{"formula": "CuPO2", "sg": "I-42d", "xc": "r²SCAN+D3(BJ)-ATM", "volume [Å³/atom]": 11}
{"formula": "Cu2GeS2Se", "sg": "Imm2", "case": "+0.5% biaxial strain in the (001) plane", "xc": "r2SCAN", "volume [Å³/atom]": 19}
{"formula": "CoPdPt2N", "sg": "P4/mmm", "case": "lattice fixed to that of CoPdNi2N", "xc": "WC", "density of states within about 0.2 eV of the Fermi level [states/eV per atom]": 1.106, "spin polarisation near the Fermi level [%]": -43.24, "largest spin moment on one atom [μB]": 1.353}
{"formula": "B2 MgLa", "sg": "Pm-3m", "xc": "PET-OMAD-S (machine-learned potential)", "volume [Å³/atom]": 30, "expt.": "volume = 31.17 Å³/atom (diffraction)"}
{"formula": "BePb3STe3", "sg": "R3m", "xc": "HSE06", "remark": "without LO-TO splitting", "highest zone-center phonon [cm-1]": 565}
{"formula": "Si3GeSn2", "sg": "P3m1", "xc": "PBEsol", "density of states within about 0.2 eV of the Fermi level [states/eV per atom]": 0.029, "shear modulus (Hill average) [GPa]": 40.94, "Young's modulus (Hill average) [GPa]": 101.6, "elastic constant C11 [GPa]": 124.2, "elastic constant C12 [GPa]": 38.15, "elastic constant C13 [GPa]": 31.82}
{"formula": "PtMn", "sg": "Pm-3m", "xc": "r2SCAN", "remark": "not the ground state", "density of states within about 0.2 eV of the Fermi level [states/eV per atom]": 0.443, "mean Fermi velocity [10⁵ m/s]": 7.499, "spin polarisation near the Fermi level [%]": -32.52, "largest spin moment on one atom [μB]": 4.195, "expt.": "PtMn (P4/mmm): ordered moment = 4.3 μB (powder, for Mn, 295 K, neutron diffraction)"}
{"formula": "Mn3Pt", "sg": "P63/mmc", "case": "on the lattice of Mn3Pb", "xc": "r²SCAN+rVV10", "magnetic moment [μB/atom]": 3.2}
{"formula": "GaSb3STe5", "sg": "R3m", "case": "pressurized to 2 GPa", "xc": "HSE06", "density of states within about 0.2 eV of the Fermi level [states/eV per atom]": 0.069}
{"formula": "RhPtNiAl3", "sg": "P3m1", "case": "-4.5% biaxial strain in the (0001) plane, other dimensions held", "xc": "r2SCAN", "mean distance to the nearest neighbour [Å]": 2.460, "shortest distance from Rh to its first shell of neighbours [Å]": 2.460, "longest distance from Rh to its first shell of neighbours [Å]": 2.900}
{"formula": "Co2AgAl", "sg": "Fmmm", "xc": "PBEsol", "remark": "doubtful: it relaxed to a cell whose proportions differ from the given one's by over 8%", "magnetic moment [μB/atom]": 0.5}
{"formula": "Na2Sn2O5", "sg": "C2/m", "xc": "PBEsol", "remark": "doubtful", "hole mass (harmonic mean over directions) [m_e]": 3.211}
{"formula": "NbC", "sg": "Cmcm", "xc": "LDA", "density of states within about 0.2 eV of the Fermi level [states/eV per atom]": 0.366, "mean Fermi velocity [10⁵ m/s]": 5.403}
{"formula": "K2CdSiSe4", "sg": "I-42m", "case": "on the lattice of Ag2CdSiSe4", "xc": "r2SCAN", "mean distance to the nearest neighbour [Å]": 2.384, "mean distance from the K site to its 4 nearest neighbours [Å]": 2.771}
{"formula": "ScSb2InO6", "sg": "R3", "xc": "PBEsol", "bulk modulus [GPa]": 43}
{"formula": "ZnAlSbTe", "sg": "R3m", "case": "+1% uniaxial strain along [1-100]", "xc": "PBEsol", "remark": "doubtful", "mean electronic relative permittivity": 10.54, "long-wavelength refractive index (mean over directions)": 3.247}
{"formula": "In2Ga2N3Sb", "sg": "R3m", "xc": "r2SCAN", "density of states within about 0.2 eV of the Fermi level [states/eV per atom]": 0.112}
{"formula": "ScInS2", "sg": "R-3m", "xc": "PBEsol", "bulk modulus [GPa]": 55}
{"formula": "In5P2As2Sb", "sg": "Cm", "xc": "r2SCAN", "lowest optical phonon at the zone centre (negative if imaginary) [cm⁻¹]": 42.21}
{"formula": "Ti4RhCu", "sg": "Cmmm", "xc": "PBEsol", "elastic Debye temperature [K]": 436.2}
{"formula": "In2Al5As4P3", "sg": "R3m", "case": "+1% biaxial strain in the (0001) plane", "xc": "PBEsol", "remark": "without LO-TO splitting", "highest zone-center phonon [cm-1]": 437}
{"formula": "CaMnF6", "sg": "R-3m", "xc": "PBEsol", "largest spin moment on one atom [μB]": 2.476}
{"formula": "TiSnTe4", "sg": "P2221", "xc": "SOGGA", "theoretical band gap [eV]": 0.0}
{"formula": "HfZrLi2", "sg": "P4mm", "case": "on the lattice of HfZrAg2", "xc": "r2SCAN", "density of states within about 0.2 eV of the Fermi level [states/eV per atom]": 0.685, "mean Fermi velocity [10⁵ m/s]": 3.844}
{"formula": "Rh2NiAl", "sg": "P4/mmm", "xc": "PBEsol", "theoretical band gap [eV]": 0.0}
{"formula": "Mg3Hf2TiIr3Al3", "sg": "Imm2", "case": "+0.75% biaxial strain in the (001) plane", "xc": "rev-vdW-DF2", "theoretical smallest direct gap [eV]": 1.149}
{"formula": "PtPdGe4", "sg": "P4/mmm", "xc": "PET-OMAD-S (machine-learned potential)", "lowest optical phonon at the zone centre (negative if imaginary) [cm⁻¹]": 75.50}
{"formula": "CdSiP2", "sg": "I-42d", "case": "-1% biaxial strain in the (001) plane", "xc": "PET-OMat-S (machine-learned potential)", "volume [Å³/atom]": 21}
{"formula": "Ag2CdSiSeTe3", "sg": "Cm", "xc": "HSE06", "lowest optical phonon at the zone centre (negative if imaginary) [cm⁻¹]": 32.08}
{"formula": "Ga2AlPAs2", "sg": "I-4m2", "xc": "GFN1-xTB (tight binding)", "bulk modulus [GPa]": 63}
{"formula": "Ag3PO4", "sg": "P-3m1", "case": "+1% [11-20] uniaxial strain", "xc": "HSE06", "remark": "without LO-TO splitting", "highest zone-center phonon [cm-1]": 1027}
{"formula": "AgHfVO5", "sg": "C2/c", "xc": "GW (G0W0 from r²SCAN)", "theoretical smallest direct gap [eV]": 4.198}